DFT results

[HSE] monoclinic NaO8Ta3 (P21/c), temperature: 300: lattice thermal cond. κ_latt ∥ c (T = 300 K, HSE06, Boltzmann eq.) = 2.69 W/m-K
[HSE] trigonal ordered Ga0.5Al0.5N (P3m1), temperature: 300: lattice thermal cond. κ_latt ∥ c (T = 300 K, HSE06, Boltzmann eq.) = 138.58 W/m-K
[HSE] chalcopyrite copper indium ditelluride, temperature: 300: lattice thermal cond. κ_latt ∥ c (T = 300 K, HSE06, Boltzmann eq.) = 7.01 W/m-K [lab value: thermal conductivity = 4.4 W/(m K) (polycrystal, 98% dense, 300 K, absolute steady-state method)]
[HSE] monoclinic CaGa4O7 (C2/c), temperature: 300: lattice thermal cond. κ_latt ∥ c (T = 300 K, HSE06, Boltzmann eq.) = 10.68 W/m-K
[HSE] monoclinic LaO6SbSr2 (P21/c), temperature: 300: lattice thermal cond. κ_latt ∥ c (T = 300 K, HSE06, Boltzmann eq.) = 2.06 W/m-K
[HSE] trigonal InO3Si (P-31m), temperature: 300: lattice thermal cond. κ_latt ∥ c (T = 300 K, HSE06, Boltzmann eq.) = 20.09 W/m-K
[HSE] Mg2InSbN4 (Pc), temperature: 300: lattice thermal cond. κ_latt ∥ c (T = 300 K, HSE06, Boltzmann eq.) = 43.00 W/m-K
[HSE] monoclinic Cu2GeHgS2Te2 (C2), temperature: 300: lattice thermal cond. κ_latt ∥ c (T = 300 K, HSE06, Boltzmann eq.) = 1.81 W/m-K
[HSE] orthorhombic Cs2Pd3S4 (Fmmm), temperature: 300: lattice thermal cond. κ_latt ∥ c (T = 300 K, HSE06, Boltzmann eq.) = 0.22 W/m-K
[HSE] monoclinic PbNb2O6 (lead niobate) (C2/c), temperature: 300: lattice thermal cond. κ_latt ∥ c (T = 300 K, HSE06, Boltzmann eq.) = 3.12 W/m-K
[HSE] cubic ordered Cd0.75Zn0.25Se (P-43m), temperature: 300: lattice thermal cond. κ_latt ∥ c (T = 300 K, HSE06, Boltzmann eq.) = 6.88 W/m-K
[HSE] α-zinc pyrovanadate (C2/c), temperature: 300: lattice thermal cond. κ_latt ∥ c (T = 300 K, HSE06, Boltzmann eq.) = 3.16 W/m-K
[HSE] Mg2CdS3 (Cc), temperature: 300: lattice thermal cond. κ_latt ∥ c (T = 300 K, HSE06, Boltzmann eq.) = 9.27 W/m-K
[HSE] Sc3BO6 (Pnma), temperature: 300: lattice thermal cond. κ_latt ∥ c (T = 300 K, HSE06, Boltzmann eq.) = 8.92 W/m-K
[HSE] Ba3ZnTa2O9 (P-3m1), temperature: 300: lattice thermal cond. κ_latt ∥ c (T = 300 K, HSE06, Boltzmann eq.) = 3.71 W/m-K [lab value: thermal conductivity = 3.9 W/(m K) (complex perovskite, ceramic)]
[HSE] Ruddlesden-Popper Ba2O4Zr (I4/mmm), temperature: 300: lattice thermal cond. κ_latt ∥ c (T = 300 K, HSE06, Boltzmann eq.) = 2.62 W/m-K
[HSE] Mg2Sn3O8 (P63mc), temperature: 300: lattice thermal cond. κ_latt ∥ c (T = 300 K, HSE06, Boltzmann eq.) = 6.67 W/m-K
[HSE] cubic OSeTi (P213), temperature: 300: lattice thermal cond. κ_latt ∥ c (T = 300 K, HSE06, Boltzmann eq.) = 8.40 W/m-K
[HSE] orthorhombic AlBiO3 (Pcca), temperature: 300: lattice thermal cond. κ_latt ∥ c (T = 300 K, HSE06, Boltzmann eq.) = 2.66 W/m-K
[HSE] orthorhombic MgB2O4 (magnesium metaborate) (Pbcn), temperature: 300: lattice thermal cond. κ_latt ∥ c (T = 300 K, HSE06, Boltzmann eq.) = 4.19 W/m-K
[HSE] monoclinic O7Sc2Ti2 (C2/m), temperature: 300: lattice thermal cond. κ_latt ∥ c (T = 300 K, HSE06, Boltzmann eq.) = 7.73 W/m-K
[HSE] tetragonal ordered Cd0.2Zn0.8Te (I-4), temperature: 300: lattice thermal cond. κ_latt ∥ c (T = 300 K, HSE06, Boltzmann eq.) = 8.38 W/m-K
[HSE] monoclinic GaO3Sc (C2/m), temperature: 300: lattice thermal cond. κ_latt ∥ c (T = 300 K, HSE06, Boltzmann eq.) = 18.73 W/m-K
[HSE] monoclinic Cu2SSe2Sn (Cc), temperature: 300: lattice thermal cond. κ_latt ∥ c (T = 300 K, HSE06, Boltzmann eq.) = 2.44 W/m-K